Compound	Symmetry	Case	Functional	Theoretical electronic band gap [eV]	experiment
bct indium	-	-	hybrid DFT (HSE06)	0.00	band gap 0 eV (a metal, no gap)
PdBa2	I4/mmm	on the lattice of Sr2Pd	hybrid DFT (HSE06)	0.00	-